With PBEsol, we obtain for rhombohedral Cr2 Te3 (R-3, No. 148) (uniaxially strained by +3.6% along [0001], zero transverse strain) a net magnetic moment of 0.0 μB per atom. As measured, unstrained Cr2 Te3 (P-31c) has a net moment of 0.8 μB/atom (from magnetisation measurements).
With RPBE, we obtain for hcp Co (P63/mmc, No. 194) a density of states within about 0.2 eV of the Fermi level of 0.942 states/eV per atom, a mean Fermi velocity of 3.204 10⁵ m/s, a spin polarisation near the Fermi level of -68.56 % and a largest spin moment on one atom of 1.723 μB. Experiment gives it an ordered moment of 1.71 μB (powder, for Co).
Calculations on monoclinic Mo4 S1 Te7 (Cm, No. 8) (-3% equibiaxial strain in (001)) with GLLB-SC yield a calculated smallest direct gap of 0.958 eV.
Calculations on hexagonal Si (P63/mmc, No. 194) with PET-OMAD-S (machine-learned potential) yield a lowest optical phonon at the zone centre (negative if imaginary) of -26.57 cm⁻¹.
With HSEsol, we obtain for cubic Mg3 O4 Zn1 (Pm-3m, No. 221) a calculated band gap of 4.1 eV.
With WC, we obtain for CoFe (Cmmm) a density of states within about 0.2 eV of the Fermi level of 0.898 states/eV per atom, a mean Fermi velocity of 3.511 10⁵ m/s, a spin polarisation near the Fermi level of -60.73 % and a largest spin moment on one atom of 2.543 μB. In the lab, Fe0.5Co0.5 (B2, Pm-3m) shows an ordered moment of 3 μB (for Fe, ordered alloy, approximate value, polarised neutron diffraction).
With r2SCAN, we obtain for tetragonal C1 Mo1 Si1 (I4mm, No. 107) (+1.6% equibiaxial strain in (001)) a lowest optical phonon at the zone centre (negative if imaginary) of 156.8 cm⁻¹.
With WC, we obtain for trigonal C1 N2 Ta2 W1 (P3m1, No. 156) (remark: doubtful: it includes the strain energy of another functional's geometry) a formation energy of -0.9 eV per atom.
With PET-MAD-S 1.6 (machine-learned potential), we obtain for orthorhombic Ba4 O15 Sr1 Zr5 (Cmmm, No. 65) (+1.5% equibiaxial strain in (001)) a volume of 15 Å³ per atom.
Calculations on hexagonal O3 Sr1 Ti1 (P63/mmc, No. 194) with r2SCAN yield a hole mass (harmonic mean over directions) of 1.513 m_e.
Calculations on cubic Br6 Cs2 Se1 (Fm-3m, No. 225) (+1.2% [111] uniaxial strain) with PBE+D3 yield an energy relative to the unstrained cell of 0.333 meV/atom and a uniaxial stress, positive in tension of 0.240 GPa.
With r2SCAN, we obtain for hexagonal Al3 C3 Sc1 (P63/mmc, No. 194) (-0.5% [0001] uniaxial strain) a volume of 12 Å³ per atom. Experiment gives unstrained Al3 C3 Sc1 (P63/mmc) a volume of 11.68 Å³/atom (diffraction).
Calculations on trigonal Al1 As1 In1 Sb1 (P3m1, No. 156) with PBEsol yield a volume of 28 Å³ per atom.
With PBEsol, we obtain for hexagonal As4 Cd1 Ge1 P2 (P-6m2, No. 187) a lattice constant a of 3.600 Å, a lattice constant c of 13.30 Å, a density of 6.081 g/cm³, a mean distance to the nearest neighbour of 2.601 Å, a shortest distance from Ge to its first shell of neighbours of 2.686 Å and a longest distance from Ge to its first shell of neighbours of 2.686 Å.
Calculations on rock-salt ZrN (Fm-3m, No. 225) (+3% equibiaxial strain in (001)) with r2SCAN yield a lowest optical phonon at the zone centre (negative if imaginary) of 408.8 cm⁻¹.
With LDA, we obtain for monoclinic C2 I2 Sr1 Zr1 (Cm, No. 8) (under biaxial strain of +2.4% in the (001) plane, other dimensions fixed) a density of states within about 0.2 eV of the Fermi level of 0.333 states/eV per atom, an energy relative to the unstrained cell of 8.150 meV/atom and a mean in-plane stress, positive in tension of 2.320 GPa.
Calculations on zinc-blende SnC (F-43m, No. 216) with PET-OMat-S (machine-learned potential) yield a Vickers hardness (empirical estimate) of 13.23 GPa, a longitudinal speed of sound in a polycrystal of 5.968 km/s, a transverse speed of sound in a polycrystal of 3.639 km/s and an elastic Debye temperature of 470.9 K.
With PBE, we obtain for rhombohedral Pb2 S1 Te1 (R-3m, No. 166) (remark: doubtful: it includes the strain energy of another functional's geometry) a formation energy of -0.4 eV per atom.
Calculations on NiAs-type MnSe with PBE yield a largest spin moment on one atom of 3.939 μB.
Calculations on trigonal Ga1 In1 P2 (P3m1, No. 156) (sheared by +1.5% between the [11-20] and [1-100] axes) with GFN1-xTB (tight binding) yield an energy relative to the unstrained cell of 0.528 meV/atom and a shear stress of 0.495 GPa.
Calculations on monoclinic Ge1 N4 Sn2 (P21/m, No. 11) (-1% [001] uniaxial strain) with AM05 yield a volume of 15 Å³ per atom.
Calculations on tetragonal Ag2 Pb1 Sn1 Te4 (I-4, No. 82) (+0.8% equibiaxial strain in (001)) with PBE (remark: doubtful: so small a gap may close between the k-points) yield a calculated band gap of 0.0 eV.
Calculations on 4H hexagonal Ag (+1.5% [1-100] uniaxial strain) with PBEsol yield a lattice constant a of 2.899 Å, a lattice constant c of 9.303 Å, a density of 10.70 g/cm³, a mean distance to the nearest neighbour of 2.853 Å, a shortest distance from Ag to its first shell of neighbours of 2.853 Å and a longest distance from Ag to its first shell of neighbours of 2.899 Å. Measurements on unstrained Ag (Fm-3m) find a density of 10.5 g/cm³ (pure). Measurements on unstrained Ag (P63/mmc) find a = 2.886, c = 10 Å (diffraction).
Calculations on Ba2LaNbO6 (C2/m) with r2SCAN (remark: doubtful) yield a hole mass (harmonic mean over directions) of 2.645 m_e.